Simulation summary

As measured, ZrO2 (monoclinic, P21/c) has a smallest direct gap of 5.3 eV (electron energy loss spectroscopy). As measured, ZrO2 (phase not stated) has a band gap of 5.8 eV (indirect). Calculations on ZrO2 in C2/m with hybrid DFT (HSE06) yield a calculated E$_g$^dir of 6.29 eV and a calculated energy gap including spin-orbit interaction of 6.03 eV.
With r2SCAN+rVV10, we obtain for Mn$_3$Se$_2$S in P6$_3$/mmc a calculated E$_g$^dir of 1.59 eV.
With hybrid DFT (HSE06), we obtain for InTlSiF$_6$ in P3m1 a calculated E$_g$^dir of 5.02 eV.
With hybrid DFT (HSE06), we obtain for NbNaF$_6$ in Fm$\bar{3}$m a calculated E$_g$^dir of 7.64 eV.
With PBE0, we obtain for LiAlCl4 in P21/c a calculated E$_g$^dir of 7.82 eV, a density of 1.63 g/cm³ and a decomposition energy (negative if stable) of -39 meV per atom.
With r2SCAN+U, we obtain for PdMnF$_4$ in R$\bar{3}$ a calculated E$_g$^dir of 1.39 eV.
Calculations on Rh$_2$Ga$_2$FeCu$_3$O$_9$ in P$\bar{6}$m2 with r2SCAN+U+rVV10 yield a calculated E$_g$^dir of 0.86 eV.
In the lab, In2BaO4 (monoclinic, P21/c) shows a band gap of 2.8 eV (powder, diffuse reflectance). With r2SCANh, we obtain for In$_2$BaO$_4$ in P6$_3$/mmc a calculated E$_g$^dir of 2.72 eV and a density of 6.08 g/cm³.
Calculations on RuBi$_2$O$_5$ in P1 with r2SCAN+rVV10 yield a calculated E$_g$^dir of 0.16 eV.
With DFT (r2SCAN), we obtain for GaMnSi in Fdd2 a calculated E$_g$^dir of 0.62 eV.
Experiment gives In2Te3 (F-43m) a smallest direct gap of 1.14 eV (298 K). Calculations on In$_2$Te$_3$ in Cc with r2SCAN+rVV10 yield a calculated E$_g$^dir of 0.97 eV.
Calculations on Ag3RuCl6 in P21/c with r2SCAN+rVV10 yield a calculated E$_g$^dir of 0.46 eV.